First-principles data

formula & symmetry & case & theory & remark & result & experimental value \\
\hline
Hf$_{6}$HgPb$_{2}$ & P$\bar{6}$2m, No. 189 & - & PET-OMAD-S (machine-learned potential) & doubtful: it relaxed to a cell whose proportions differ from the given one's by over 8% & volume 21.8 Å³ per atom & - \\
WMo$_{3}$Se$_{7}$Te & Pm, No. 6 & neutral tungsten antisite on the molybdenum site (next to 6 Se), cell size N$_{atoms}$ = 24 & rVV10 & - & computed largest energy gap near the Fermi level 0.758 eV; computed E$_{LUMO}$ − E$_{HOMO}$ 0.758 eV & - \\
Ca$_{2}$HgBr$_{6}$ & C2/m, No. 12 & - & r²SCAN+D3(BJ)-ATM & - & formation energy -1.90 eV per atom & - \\
HfCoSi3 & Cmmm & (010) surface, 10.2 Å film & r2SCAN & - & density of states N(E) averaged over approximately E$_{F}$ ± 0.2 eV 0.711 states/eV per atom & - \\
Hf$_{3}$TiS$_{4}$Se$_{4}$ & P$\bar{3}$m1, No. 164 & neutral selenium-site vacancy (next to 3 Ti), cell size N$_{atoms}$ = 36 & r²SCAN+D3(BJ) & - & mean radial displacement of the defect's first coordination shell (positive outward) 0.349 Å; maximum host-atom displacement 0.376 Å & - \\
LaZnGa$_{3}$ & P$\bar{1}$, No. 2 & neutral gallium-site vacancy (5-fold site), 30-atom cell, chemical potentials of the pure elements & OFR2 & doubtful: it includes the strain energy of another functional's geometry & defect formation energy 1.02 eV & - \\
IrB$_{3}$ & P6$_{3}$/mmc, No. 194 & neutral boron-site vacancy (6-fold site), cell size N$_{atoms}$ = 32 & r2SCAN & - & mean radial displacement of the defect's first coordination shell (positive outward) -0.001 Å; maximum host-atom displacement 0.106 Å & - \\
ordered Si$_{0.5}$Ge$_{0.5}$ & C2, No. 5 & neutral germanium-site vacancy (site 2 of 3), Ge-rich environment, 30 atoms per supercell & PET-OMat-S (machine-learned potential) & - & defect formation energy 2.90 eV & - \\
WCr2 & I4/mmm & (001) surface, 17.6 Å film & PET-OMat-S (machine-learned potential) & - & surface energy 3.14 J m-2 & - \\
Ta$_{5}$VSn$_{2}$ & P$\bar{4}$m2, No. 115 & antimony substitutional on tin, substituted fraction x = 1/8 & r²SCAN+SOC & - & density of states N(E) averaged over approximately E$_{F}$ ± 0.4 eV 0.972 states/eV per atom & - \\
Sc$_{2}$Rh$_{4}$ZnGa & P4/mmm, No. 123 & neutral gallium-site vacancy, cell size N$_{atoms}$ = 32 & r2SCAN & - & density of states N(E) averaged over approximately E$_{F}$ ± 0.4 eV 0.406 states/eV per atom & - \\
NpAsS(100) surface & P4/nmm, No. 129 & 3.8 Å slab & PET-OMat-S (machine-learned potential) & - & surface energy 0.75 J m-2 & - \\
Ti$_{2}$NbZn(100) surface & I4/mmm, No. 139 & 5.9 Å slab & PBEsol & - & work function 3.99 eV & - \\
In$_{3}$Al$_{2}$P$_{3}$Sb$_{2}$ & Cm, No. 8 & nitrogen substitutional on phosphorus (site 3 of 3), substituted fraction x = 1/9 & HSE06 & doubtful: it includes the strain energy of another functional's geometry & substitution energy E$_{sub}$ 1.00 eV & - \\
SnSSe & R3m, No. 160 & - & r²SCANh & - & computed largest energy gap near the Fermi level 1.418 eV; computed E$_{LUMO}$ − E$_{HOMO}$ 1.418 eV & SnSSe (alloy, P-3m1): band gap 1.59 eV (nanostructure, diffuse reflectance) \\
Ir$_{3}$PtGe$_{4}$ & Pm, No. 6 & - & BLYP & - & density of states N(E) averaged over approximately E$_{F}$ ± 0.4 eV 0.364 states/eV per atom & - \\
InGa$_{2}$Sb$_{3}$(110) surface & Cmc2$_{1}$, No. 36 & 13.0 Å slab & r²SCAN+rVV10 & - & surface energy 0.55 J m-2 & - \\
Mg$_{3}$HfNi$_{4}$(110) surface & P4/mmm, No. 123 & 10.9 Å slab & r2SCAN & - & density of states N(E) averaged over approximately E$_{F}$ ± 0.2 eV 0.595 states/eV per atom & - \\
RbNa$_{2}$AuO$_{2}$ & Pnnm, No. 58 & - & HSE06 & - & lattice parameter a 5.627 Å; unit-cell edge length b 10.12 Å; unit-cell parameter c 4.038 Å; volumetric mass density 5.204 g/cc; average nearest-neighbour interatomic distance 2.255 Å; shortest interatomic distance 2.003 Å & a = 5.59, b = 9.928, c = 4.086 Å (diffraction, on the paper's own axes) \\
Sr$_{3}$Sn$_{2}$O$_{7}$ & Cmcm, No. 63 & bromine substitutional on oxygen (site 1 of 4), substituted fraction x = 1/28 & SevenNet-l3i5 (machine-learned potential) & - & substitution energy E$_{sub}$ 3.52 eV & - \\
GaSe (gallium selenide) & P$\bar{6}$m2, No. 187 & boron substitutional on selenium (site 1 of 2), substituted fraction x = 1/16 & N12-SX & - & computed largest energy gap near the Fermi level 1.145 eV; computed E$_{LUMO}$ − E$_{HOMO}$ 0.000 eV; highest spin magnetic moment among all atomic sites 0.057 μB & undoped GaSe (hexagonal layered, P-6m2): band gap 2.01 eV (300 K, photoluminescence) \\
CaZnGe & P$\bar{6}$2m, No. 189 & - & SevenNet-l3i5 (machine-learned potential) & - & minimum optical phonon frequency ω$_{min}$ at the Γ point (imaginary modes negative) 73.54 1/cm & - \\
HfIn2 & - & (001) film, about 13 Å thick, with Al for the outermost In & HSE06 & - & density of states N(E) averaged over approximately E$_{F}$ ± 0.2 eV 0.313 states/eV per atom & - \\
SrRuNiSi$_{2}$ & I$\bar{4}$m2, No. 119 & palladium substitutional on nickel, substituted fraction x = 1/5 & AM05 & - & density of states N(E) averaged over approximately E$_{F}$ ± 0.4 eV 0.457 states/eV per atom & - \\